Computed values

GW (G0W0@r2SCAN) gives sodium yttrium magnesium antimonide (NaYMgSb$_{2}$) (P3m1) (start: r²SCAN) a theoretical band-gap energy of 1.29 eV.

DFT-HSE06 gives Ca2GeO4 (Pnma) a theoretical min. direct gap of 5.56 eV, a mass per unit volume of 3.54 g/cm³ and an E$_{hull}$ (compound itself excluded from the hull) of -44 meV atom⁻¹. Experimentally, Ca2GeO4 (Pnma) has a density of 3.53 g/cm³ (γ, olivine type).

DFT-r2SCAN predicts that thallium indium sulfide (TlInS$_{2}$) (R-3m) has a magnetic moment of 0.00 Bohr magnetons per atom.

DFT-r2SCAN gives lithium strontium aluminum telluride (Li$_{3}$SrAlTe$_{4}$) (P-43m) a mass per unit volume of 3.57 g/cm³, an E$_{hull}$ (compound itself excluded from the hull) of 133 meV atom⁻¹ and an energy of cohesion of 3.23 eV/atom.

DD-r2SCANH with spin-orbit coupling gives rubidium platinum selenide (Rb$_{2}$Pt$_{3}$Se$_{4}$) (Fmmm) a theoretical band-gap energy of 2.06 eV.

DFT-r2SCAN predicts that Ba1 O4 Sb2 (C2/m) has an atomic volume of 21.6 Å³ per atom.

DFT-r2SCAN predicts that ZnH$_{2}$C$_{4}$O$_{6}$ (C2) has a magnetic moment of 0.00 Bohr magnetons per atom.

Boltzmann equation in PET-MAD, on a structure that the potential relaxed and DFT didn't predicts that wolframite InTaO$_{4}$ (P2/c) (temperature: 300, grain: 20) has a coherence fraction κ$_{C}$/κ$_{L}$ at 300 K (MLIP, BTE) of 3 %, a proportion of heat-carrying phonon scattering due to 4-phonon interactions at 300 K (Peierls-Boltzmann equation, machine-learning force field) of 4 %, a phonon mean free path at which the normalized cumulative κ$_{L}$ reaches 0.5 (BTE with an MLFF, T = 300 K) of 43.1 nm and an average lattice thermal conductivity at 300 K for a grain size of 20 nm (BTE, machine-learning potential) of 4.97 W/m·K.

DFT-HSE06 predicts that As5 Cd1 Cu1 Si3 (P1) has a magnetic moment of 0.00 Bohr magnetons per atom.

DFT-r2SCAN gives Bi2 Ge1 O5 (Cmc2$_{1}$) an atomic volume of 14.7 Å³ per atom. Experiment gives it a volume of 14.46 Å³/atom (diffraction).

DFT-r2SCAN gives potassium palladium arsenide (K$_{5}$Pd$_{2}$As$_{2}$) (Cmcm) a theoretical band-gap energy of 0.00 eV.

DFT-HSE06 predicts that lithium scandium fluoride (Li$_{4}$ScF$_{7}$) (F-43m) has a theoretical band-gap energy of 9.63 eV.

DFT-r2SCAN predicts that C2 Cs1 O2 (C2/m) has a heat of formation of -1.11 eV/atom.

r2SCAN+rVV10 predicts that barium silver arsenide (BaAg$_{2}$As$_{2}$) (I4/mmm) has an atomic volume of 23.1 Å³ per atom. Experimentally, it has a volume of 23.02 Å³/atom (295 K, diffraction).

r2SCAN, of the electrons alone, at long wavelengths gives Ra3Ga3NbSi2O14 (C2) a refraction index of 1.856 and an optical birefringence of 0.054.

DFT-HSE06 gives sodium cadmium tin oxide (Na$_{2}$CdSnO$_{4}$) (P2/m) a theoretical band-gap energy of 2.81 eV.

the Bethe-Salpeter equation (on r2SCAN's bands) gives BeHCO (P-3m1) a BSE binding energy of the lowest singlet exciton of 0.432 eV and a singlet–triplet energy gap ΔE$_{ST}$ of 12.3 meV.

DFT-r2SCAN gives thallium calcium zirconium sulfide (Tl$_{2}$CaZrS$_{4}$) (C2/c) a magnetic moment of 0.00 Bohr magnetons per atom.

DFT-r2SCAN gives intermetallic BaIrIn$_{5}$ (P4/mmm) an atomic volume of 25.9 Å³ per atom.

linear response in PBEsol gives ScTiMo2C4 (P-3m1) an electron-phonon coupling constant λ of 0.97.

r2SCAN+rVV10 gives Ag2 Ge1 Se4 Sr1 (I222) a magnetic moment of 0.00 Bohr magnetons per atom.

DFT-r2SCAN gives rubidium sodium bromide (RbNaBr$_{6}$) (P2/m) a magnetic moment of 0.00 Bohr magnetons per atom.

DFT-PBEsol gives zirconium niobium arsenide (ZrNbAs) (I4/mmm) an ω$_{ln}$ of 15.2 meV, a defect-free London length λ$_{L}$ of 60 nm, a ξ$_{0}$ (clean limit) of 197 nm, a superconducting gap variation over the Fermi surface of 98 % and a product λ⟨ω²⟩ of EPC constant and mean square phonon frequency of 190 meV².

DFT-r2SCAN gives silver lead magnesium fluoride (Ag$_{3}$Pb$_{2}$Mg$_{2}$F$_{11}$) (P-1) a mass per unit volume of 6.84 g/cm³ and an energy of cohesion of 4.03 eV/atom.

r2SCAN+rVV10 predicts that Ac3 B2 La3 N7 (Cm) has a √⟨v_F²⟩ of 4.91 10⁵ m/s, a smallest principal value of the plasma frequency tensor of 1.16 eV, a ρλ product of 80.2 10⁻¹⁶ Ω m², a best-axis ρλ product of 44.0 10⁻¹⁶ Ω m², a worst-axis ρλ product of 173.8 10⁻¹⁶ Ω m² and a largest principal plasma frequency of 2.38 eV.

DFT-HSE06 predicts that potassium sodium chloride (K$_{10}$Na$_{9}$Cl$_{19}$) (C2/m) has a theoretical band-gap energy of 6.36 eV.

r2SCAN+rVV10 gives Br1 In1 S1 Sn1 (Pmn2$_{1}$) an atomic volume of 27.7 Å³ per atom.

DFT-r2SCAN predicts that Ga3Al2SiSb4 (P1) has a magnetic moment of 0.00 Bohr magnetons per atom.

DFT-r2SCAN predicts that copper zirconium telluride (Cu$_{3}$Zr$_{5}$Te$_{12}$) (P-3m1) has a theoretical band-gap energy of 0.00 eV.

r2SCAN+rVV10 gives magnesium zinc chloride (Mg$_{2}$ZnCl$_{6}$) (P-31m) a mass per unit volume of 2.78 g/cm³, an E$_{hull}$ (compound itself excluded from the hull) of 9 meV atom⁻¹ and an energy of cohesion of 3.42 eV/atom.

DFT-PBEsol predicts that MgPd3In (I4mm) has a heat of formation of -0.55 eV/atom.

r2SCAN+rVV10 gives H1 O1 Th1 (F-43m) a mass per unit volume of 9.67 g/cm³, an energy of cohesion of 6.09 eV/atom and a D(E$_{F}$) of 0.584 per eV per atom.